InAsF6 (R-3): theory against experiment

### Lattice constant c
| source | value | notes |
|---|---|---|
| r2SCAN | 7.564 Å | calculated |
| HSE06 | 7.821 Å | calculated |
| experiment | 7.746 Å | single crystal, 200 K, single-crystal X-ray diffraction |

### Lattice constant a
| source | value | notes |
|---|---|---|
| HSE06 | 7.653 Å | calculated |
| r2SCAN | 7.448 Å | calculated |
| experiment | 7.58 Å | powder X-ray diffraction |